Simulation summary

| compound | symmetry | system | method | remark | result | experiment |
|---|---|---|---|---|---|---|
| tetragonal AgAl3P2Se2 | P-4m2, tetragonal | at the lattice parameters of AgAl3As2Se2 | r2SCAN+D4 | - | computed smallest direct gap 1.780 eV | - |
| cadmium silicon phosphide chalcopyrite | - | -1.6% axial strain in the [110] direction | WC | - | hole mass (harmonic mean over directions) 0.277 m_e | unstrained CdSiP2 (chalcopyrite, I-42d): hole mass = 0.7 m_e |
| tetragonal Co2PdGeSi2 | P4/mmm, tetragonal | - | DFT (LDA) | - | net moment 0.12 μB per atom | - |
| monoclinic ordered In0.5Ga0.5P0.5As0.5 | Pm, monoclinic | - | DFT-PBEsol | doubtful: the gap is so narrow that the bands may be inverted | hole mass (harmonic mean over directions) 0.061 m_e | - |
| cubic silicon disulfide | Pa-3, cubic | - | HSE12s | - | computed band gap 0.00 eV | - |
| Ti2Pd3NiGe3 | Amm2 | - | rev-vdW-DF2 | doubtful: it includes the strain energy of another functional's geometry | energy of formation -0.49 eV per atom | - |
| cubic nickel ditelluride | Pa-3, cubic | - | DFT-PBEsol | - | bulk modulus 94 GPa | NiTe2 (P-3m1): bulk modulus = 53.3 GPa (synchrotron powder XRD at room temperature) |
| hexagonal Ni2Co3In3 | P-62m, hexagonal | - | DFT-PBEsol | - | computed band gap 0.00 eV | - |
| VPt7 | Fm-3m | at 8 GPa | PBEsol+DMFT | - | computed band gap 0.00 eV | - |
| CdHgTiSe4 | I-4 | - | DFT (LDA) | - | volume 25.3 Å³ per atom | - |
| cubic MgTiCu4 | F-43m, cubic | - | PET-OMAD-S (machine-learned potential) | - | volume 13.3 Å³ per atom | - |
| orthorhombic Hf3Co4Ge4 | Immm, orthorhombic | - | SevenNet-l3i5 (machine-learned potential) | - | bulk modulus 161 GPa | - |
| RbNbO3 | R3m | - | DFT-PBEsol | - | volume 13.4 Å³ per atom | RbNbO3 (P-1): volume = 17.24 Å³/atom (diffraction) |
| monoclinic SnPtS2Te2 | P2/m, monoclinic | -1.2% equibiaxial strain in (001) | DFT (LDA) | - | density of states within about 0.2 eV of the Fermi level 0.325 states/eV per atom; energy relative to the unstrained cell 2.018 meV/atom; mean in-plane stress, positive in tension -0.993 GPa | - |
| cubic W3Pb | Pm-3n, cubic | +1.5% (111) biaxial strain, out-of-plane dimension fixed | DFT-r2SCAN | - | computed band gap 0.00 eV | - |
| Np2S5 | P42/nmc | - | DFT-r2SCAN | doubtful: the k-mesh, or the interpolation on it, may be too coarse | net moment 0.86 μB per atom | - |